{"compound": "Pt8Sn", "space_group": "No. 139", "method": "r²SCAN", "lattice parameter along the a axis [angstrom]": 8.421, "lattice parameter c [angstrom]": 3.995, "mass density [g/cm³]": 19.68, "average nearest-neighbor distance ⟨d_NN⟩ [angstrom]": 2.804}
{"compound": "MoN", "space_group": "No. 194", "method": "r²SCAN", "lattice parameter along the a axis [angstrom]": 2.846, "lattice parameter c [angstrom]": 11.39, "mass density [g/cm³]": 9.141, "average nearest-neighbor distance ⟨d_NN⟩ [angstrom]": 2.156, "shortest center-to-vertex distance in the Mo coordination polyhedron [angstrom]": 2.138, "longest Mo bond length in the first coordination shell [angstrom]": 2.211, "experiment": "MoN (hexagonal): density 9.18 g/cm³ (theoretical density)"}
{"compound": "VMn2Si", "space_group": "No. 123", "method": "PBEsol", "lattice parameter along the a axis [angstrom]": 3.917, "lattice parameter c [angstrom]": 2.870, "mass density [g/cm³]": 7.124, "average nearest-neighbor distance ⟨d_NN⟩ [angstrom]": 2.428, "shortest center-to-vertex distance in the Mn coordination polyhedron [angstrom]": 2.428, "longest Mn bond length in the first coordination shell [angstrom]": 2.428}
{"compound": "C4H9NO4S", "space_group": "No. 7", "method": "HSE06+D3", "lattice parameter along the a axis [angstrom]": 6.977, "lattice parameter b [angstrom]": 4.806, "lattice parameter c [angstrom]": 12.14, "mass density [g/cm³]": 1.537, "average nearest-neighbor distance ⟨d_NN⟩ [angstrom]": 1.144, "β angle of the conventional unit cell [deg]": 117.5}
{"compound": "K2Ti4O9", "space_group": "No. 12", "system": "at 16 GPa", "method": "HSE06", "lattice parameter along the a axis [angstrom]": 16.69, "lattice parameter b [angstrom]": 3.713, "lattice parameter c [angstrom]": 11.55, "mass density [g/cm³]": 4.009, "average nearest-neighbor distance ⟨d_NN⟩ [angstrom]": 1.893, "shortest center-to-vertex distance in the Ti coordination polyhedron [angstrom]": 1.679, "experiment": "K2Ti4O9 (C2/m): a = 18.25, b = 3.79, c = 12.01 Å (on the paper's own axes)"}
{"compound": "SrNiCuSi", "space_group": "No. 160", "method": "r²SCAN", "lattice parameter along the a axis [angstrom]": 4.059, "lattice parameter c [angstrom]": 15.92, "mass density [g/cm³]": 5.220, "average nearest-neighbor distance ⟨d_NN⟩ [angstrom]": 2.525}
{"compound": "Zn7S3Se4", "space_group": "No. 44", "system": "(001) biaxial strain, ε = -1%", "method": "r²SCAN", "lattice parameter along the a axis [angstrom]": 3.883, "lattice parameter b [angstrom]": 27.23, "lattice parameter c [angstrom]": 5.598, "mass density [g/cm³]": 4.880, "average nearest-neighbor distance ⟨d_NN⟩ [angstrom]": 2.374, "shortest center-to-vertex distance in the Se coordination polyhedron [angstrom]": 2.422}
{"compound": "Ta5Ga6", "space_group": "No. 65", "method": "r²SCAN", "lattice parameter along the a axis [angstrom]": 4.461, "lattice parameter b [angstrom]": 27.97, "lattice parameter c [angstrom]": 2.848, "mass density [g/cm³]": 12.36, "average nearest-neighbor distance ⟨d_NN⟩ [angstrom]": 2.626, "shortest center-to-vertex distance in the Ga coordination polyhedron [angstrom]": 2.415}